Calculated properties

ordered PtCoGe0.5Si1.5 [Pm], (001)-plane biaxial strain: -1.2% / DFT-PBEsol / calculated E_gap: 0.00 eV
tungsten telluride (WTe2), two-dimensional (2D) nanosheet / revPBE / in-plane ⟨Y_2D⟩: 82.34 N/m
argutite (germanium oxide), uniaxial [001] strain of -1.5% / DFT-PBE / strain energy: 2.793 meV atom⁻¹ / σ (uniaxial, tension positive): -6.218 GPa
ScN [P63/mmc] / optB88-vdW / average volume per atom: 13.5 Å3/atom [observed: ScN (Fm-3m): volume = 11.39 Å³/atom (diffraction)]
NiAs-type ferrous oxide / DFT (r2SCAN) / density of states N(E) averaged over approximately E_F ± 0.2 eV: 0.667 states/eV per atom / mean Fermi speed: 2.054 10⁵ m/s / max. atomic spin moment m_s: 3.518 μB [observed: FeO (Fm-3m): ordered moment = 4.03 μB (for Fe, for the composition Fe₀.₉₉O, at 8 K, by neutron diffraction, on a powder)]
Ag2TaNbO6 [R-3], on the lattice of Na2TaNbO6 / DFT-PBEsol / lowest optical phonon frequency at Γ (imaginary shown as negative): -86.36 cm^-1 / ⟨ε_∞⟩: 7.708 / static refractive index n(0) averaged over directions: 2.776
SnZnSi2O6 [C2/c], (100)-plane biaxial strain: +2.25% / DFT (r2SCAN) (remark: doubtful) / directionally averaged hole effective mass (harmonic mean): 5.225 m0
GaBP2 [P3m1], (0001)-plane biaxial strain: +1% / GW (G₀W₀@PBEsol) / calculated E_gap: 1.08 eV